1. HfZrTiN₃ (I4mm): PET-OMAD-S (machine-learned potential) Hill-averaged shear modulus GH 148.8 GPa, E_VRH 372.4 GPa, elastic modulus C11 450.8 GPa, elastic modulus C12 213.2 GPa, elastic modulus C13 110.8 GPa, elastic modulus C33 477.9 GPa
2. BeTe (beryllium telluride) (F-43m): GGA-PBEsol Hill-averaged shear modulus GH 40.69 GPa, E_VRH 99.66 GPa, elastic modulus C11 99.95 GPa, elastic modulus C12 40.49 GPa, elastic modulus C44 50.21 GPa, largest normal-mode wavenumber at the simulation cell's Brillouin-zone center 542.4 1/cm [expt.: BeTe (F-43m): C11 = 89 GPa (film, Raman frequencies of folded acoustic phonons)]
3. NaTlO₂ (R-3m): PET-OMAD-S (machine-learned potential) Hill-averaged shear modulus GH 38.99 GPa, E_VRH 100.2 GPa, elastic modulus C11 160.0 GPa, elastic modulus C12 69.54 GPa, elastic modulus C13 38.42 GPa, elastic modulus C33 109.3 GPa
4. alpha-beryllia, at 20 GPa: GGA-PBEsol Hill-averaged shear modulus GH 167.3 GPa, E_VRH 421.4 GPa, elastic modulus C11 529.7 GPa, elastic modulus C12 196.1 GPa, elastic modulus C13 147.6 GPa [expt.: BeO (P63mc) at ambient pressure: shear modulus = 159 GPa (298 K, polycrystal average from single-crystal values), Young's modulus = 310 GPa (ceramic, 98% BeO); BeO (bromellite, P63mc) at ambient pressure: C11 = 470 GPa, C12 = 127 GPa; BeO (wurtzite, P63mc) at ambient pressure: C13 = 88.5 GPa (298 K, ultrasonic)]
5. Na7LiSe4 (P-43m): PET-OMat-S (machine-learned potential) Hill-averaged shear modulus GH 13.26 GPa, E_VRH 33.67 GPa, largest normal-mode wavenumber at the simulation cell's Brillouin-zone center 247.2 1/cm, enthalpy of mixing ΔH_mix from the Fm-3m end members Li₂Se and Na₂Se 19.36 meV/atom, ν_VRH 0.270, polycrystalline longitudinal elastic wave velocity vl 4.023 km/s
6. CsK₂La₃S₆ (C2/m): PET-OMAD-S (machine-learned potential) Hill-averaged shear modulus GH 18.94 GPa, E_VRH 48.79 GPa, largest normal-mode wavenumber at the simulation cell's Brillouin-zone center 220.9 1/cm, enthalpy of mixing ΔH_mix from the R-3m end members KLaS₂ and CsLaS₂ 13.95 meV/atom, ν_VRH 0.288, polycrystalline longitudinal elastic wave velocity vl 4.064 km/s
7. zinc-blende InP (F-43m): GGA-PBEsol Hill-averaged shear modulus GH 32.49 GPa, E_VRH 83.91 GPa, elastic modulus C11 95.19 GPa, elastic modulus C12 52.89 GPa, elastic modulus C44 43.33 GPa, ν_VRH 0.291 [expt.: shear modulus = 33 GPa, Young's modulus = 86 GPa, C11 = 102.2 GPa (zinc-blende, single crystal, 298 K, average of three measurements, ultrasound velocity), C12 = 56 GPa, C44 = 45.6 GPa, Poisson's ratio = 0.369 (zincblende, single crystal, 300 K, stress and transverse strain within {111} plane, from measured elastic constants, ultrasonic wave velocities)]
8. rock-salt rubidium iodide (Fm-3m): DFT-LDA Hill-averaged shear modulus GH 6.22 GPa, E_VRH 16.35 GPa, elastic modulus C11 37.58 GPa, elastic modulus C12 3.15 GPa, elastic modulus C44 2.63 GPa [expt.: shear modulus = 5.03 GPa (NaCl structure, polycrystal, 298 K, Voigt-Reuss-Hill average of single-crystal constants, from single-crystal elastic constants), Young's modulus = 13.04 GPa (NaCl structure, polycrystal, 298 K, Voigt-Reuss-Hill average of single-crystal constants, from single-crystal elastic constants), C11 = 25.6 GPa (single crystal, 298 K, adiabatic), C12 = 3.82 GPa (cubic, single crystal, 300 K), C44 = 2.79 GPa (cubic, single crystal, 260 K)]
9. ordered Ga₀.₅Al₀.₅P (P3m1), +2% biaxial strain in the (0001) plane: GGA-PBEsol Hill-averaged shear modulus GH 46.77 GPa, E_VRH 116.1 GPa, elastic modulus C11 140.4 GPa, elastic modulus C12 45.26 GPa, elastic modulus C13 33.79 GPa
10. ordered Zn₀.₅Hg₀.₅Se₀.₅Te₀.₅ (R3m): Stillinger-Weber (force field) Hill-averaged shear modulus GH 19.13 GPa, E_VRH 51.47 GPa, elastic modulus C11 77.23 GPa, elastic modulus C12 41.55 GPa, elastic modulus C13 42.50 GPa, elastic modulus C33 94.40 GPa
11. wurtzite cadmium(II) oxide: PET-OMAD-S (machine-learned potential) Hill-averaged shear modulus GH 13.02 GPa, E_VRH 37.47 GPa, elastic modulus C11 129.9 GPa, elastic modulus C12 102.9 GPa, elastic modulus C13 93.01 GPa, elastic modulus C33 101.6 GPa
12. Ta₂VWC₂ (P3m1): MACE-MPA-0 (machine-learned potential) Hill-averaged shear modulus GH 125.4 GPa, E_VRH 328.0 GPa, elastic modulus C11 489.2 GPa, elastic modulus C12 183.3 GPa, elastic modulus C13 179.4 GPa, elastic modulus C33 498.4 GPa
13. VNbCB (P3m1): PET-MAD-S 1.6 (machine-learned potential) Hill-averaged shear modulus GH 175.8 GPa, E_VRH 429.0 GPa, elastic modulus C11 469.7 GPa, elastic modulus C12 179.0 GPa, elastic modulus C13 127.3 GPa, elastic modulus C33 492.0 GPa
14. 2H-SnS2 (P-3m1), -0.8% biaxial strain in the (0001) plane: PBE+D3(BJ) Hill-averaged shear modulus GH 23.73 GPa, E_VRH 58.88 GPa, elastic modulus C11 133.5 GPa, elastic modulus C12 35.46 GPa, elastic modulus C13 14.22 GPa
15. rock-salt HfN (Fm-3m), at 12 GPa: PET-OMAD-S (machine-learned potential) Hill-averaged shear modulus GH 179.1 GPa, E_VRH 448.5 GPa, elastic modulus C11 703.1 GPa, elastic modulus C12 100.1 GPa, elastic modulus C44 124.7 GPa, ν_VRH 0.252 [expt.: HfN (Fm-3m) at ambient pressure: C11 = 679 GPa (295 K, neutron scattering), C12 = 119 GPa (295 K, neutron scattering); HfN (NaCl type, Fm-3m) at ambient pressure: Young's modulus = 464 GPa; HfN (cubic, Fm-3m) at ambient pressure: Poisson's ratio = 0.25; HfN (rock salt, Fm-3m) at ambient pressure: shear modulus = 174 GPa, C44 = 150 GPa]
16. ordered Ga₀.₇₅Al₀.₂₅P (P-4m2): PET-OMAD-S (machine-learned potential) Hill-averaged shear modulus GH 44.02 GPa, E_VRH 111.5 GPa, elastic modulus C11 147.1 GPa, elastic modulus C12 31.33 GPa, elastic modulus C13 59.52 GPa, elastic modulus C33 119.4 GPa
17. InAlNSb (R3m): SevenNet-l3i5 (machine-learned potential) Hill-averaged shear modulus GH 14.56 GPa, E_VRH 40.55 GPa, elastic modulus C11 76.29 GPa, elastic modulus C12 51.22 GPa, elastic modulus C13 53.05 GPa, elastic modulus C33 105.5 GPa
18. SrGa₄ (Fmmm): PET-OMAD-S (machine-learned potential) Hill-averaged shear modulus GH 15.44 GPa, E_VRH 42.13 GPa, elastic modulus C11 64.14 GPa, elastic modulus C12 49.86 GPa, elastic modulus C13 35.82 GPa, elastic modulus C33 97.08 GPa
19. AgCuAl₂ (P3m1): SevenNet-0 (machine-learned potential) Hill-averaged shear modulus GH 30.21 GPa, E_VRH 83.00 GPa, elastic modulus C11 134.6 GPa, elastic modulus C12 91.80 GPa, elastic modulus C13 89.43 GPa, elastic modulus C33 184.2 GPa
20. WC-type molybdenum monocarbide, at 5 GPa: PET-OMAD-S (machine-learned potential) Hill-averaged shear modulus GH 221.3 GPa, E_VRH 547.0 GPa, elastic modulus C11 590.0 GPa, elastic modulus C12 183.2 GPa, elastic modulus C13 197.3 GPa, elastic modulus C33 799.4 GPa
21. RbCl (rubidium chloride) (Pm-3m): GGA-PBE Hill-averaged shear modulus GH 8.41 GPa, E_VRH 21.58 GPa, elastic modulus C11 39.43 GPa, elastic modulus C12 5.17 GPa, elastic modulus C44 5.00 GPa [expt.: RbCl (Fm-3m): shear modulus = 7.8 GPa; RbCl (NaCl structure, Fm-3m): Young's modulus = 19.73 GPa (polycrystal, 298 K, Voigt-Reuss-Hill average of single-crystal constants, from single-crystal elastic constants)]
22. CaPb₃S₄ (Pm-3m): PET-OMAD-S (machine-learned potential) Hill-averaged shear modulus GH 28.05 GPa, E_VRH 71.78 GPa, largest normal-mode wavenumber at the simulation cell's Brillouin-zone center 162.2 1/cm, enthalpy of mixing ΔH_mix from the Fm-3m end members CaS and PbS 9.561 meV/atom, ν_VRH 0.280, polycrystalline longitudinal elastic wave velocity vl 3.740 km/s
23. GeC (germanium carbide) (R-3m): GGA-PBEsol Hill-averaged shear modulus GH 133.1 GPa, E_VRH 314.1 GPa, elastic modulus C11 381.9 GPa, elastic modulus C12 70.22 GPa, elastic modulus C13 36.78 GPa
24. TiRuAgAl (I-4m2): PET-OMat-S (machine-learned potential) Hill-averaged shear modulus GH 28.88 GPa, E_VRH 81.58 GPa, elastic modulus C11 181.6 GPa, elastic modulus C12 176.9 GPa, elastic modulus C13 114.2 GPa, elastic modulus C33 224.7 GPa
25. NiCuAl (P3m1): PET-OMAD-S (machine-learned potential) Hill-averaged shear modulus GH 60.69 GPa, E_VRH 159.4 GPa, elastic modulus C11 229.7 GPa, elastic modulus C12 102.9 GPa, elastic modulus C13 78.30 GPa, elastic modulus C33 309.9 GPa
26. Lu₃TiN₄ (Pm-3m): PET-OMAD-S (machine-learned potential) Hill-averaged shear modulus GH 165.0 GPa, E_VRH 384.6 GPa, largest normal-mode wavenumber at the simulation cell's Brillouin-zone center 521.3 1/cm, enthalpy of mixing ΔH_mix from the Fm-3m end members LuN and TiN 83.94 meV/atom, ν_VRH 0.166, polycrystalline longitudinal elastic wave velocity vl 6.100 km/s
27. wurtzite boron phosphide (P6₃mc), at 8 GPa: PET-OMAD-S (machine-learned potential) Hill-averaged shear modulus GH 139.8 GPa, E_VRH 337.5 GPa, elastic modulus C11 387.4 GPa, elastic modulus C12 105.8 GPa, elastic modulus C13 70.51 GPa, elastic modulus C33 464.7 GPa [expt.: BP (F-43m) at ambient pressure: shear modulus = 136 GPa, Young's modulus = 324 GPa]
28. cubic strontium fluoride (Fm-3m): PET-OMAD-S (machine-learned potential) Hill-averaged shear modulus GH 35.47 GPa, E_VRH 91.75 GPa, elastic modulus C11 127.7 GPa, elastic modulus C12 47.17 GPa, elastic modulus C44 32.60 GPa, ν_VRH 0.293 [expt.: shear modulus = 34.6 GPa (fluorite, single crystal), Young's modulus = 90 GPa (cubic, polycrystal, 293 K), C11 = 124.6 GPa (single crystal, 300 K), C12 = 44.6 GPa (at room temperature, on a single crystal), C44 = 31.28 GPa (fluorite, single crystal, 300 K, ultrasonic), Poisson's ratio = 0.29]
29. TiAgCu₂ (I-4m2): PET-OMat-S (machine-learned potential) Hill-averaged shear modulus GH 31.04 GPa, E_VRH 86.03 GPa, elastic modulus C11 139.4 GPa, elastic modulus C12 126.0 GPa, elastic modulus C13 113.0 GPa, elastic modulus C33 147.2 GPa
30. cubic rubidium telluride: GGA-PBEsol Hill-averaged shear modulus GH 5.68 GPa, E_VRH 14.84 GPa, elastic modulus C11 21.09 GPa, elastic modulus C12 8.61 GPa, elastic modulus C44 5.34 GPa, largest normal-mode wavenumber at the simulation cell's Brillouin-zone center 82.98 1/cm
31. GaAl₂N₃ (P3m1), -2% biaxial strain in the (0001) plane: GGA-PBEsol Hill-averaged shear modulus GH 114.0 GPa, E_VRH 292.5 GPa, elastic modulus C11 425.8 GPa, elastic modulus C12 151.9 GPa, elastic modulus C13 100.1 GPa
32. W₃Ta (P4₂/mmc): EAM (force field) Hill-averaged shear modulus GH 110.7 GPa, E_VRH 287.9 GPa, elastic modulus C11 436.4 GPa, elastic modulus C12 128.3 GPa, elastic modulus C13 137.6 GPa, elastic modulus C33 488.4 GPa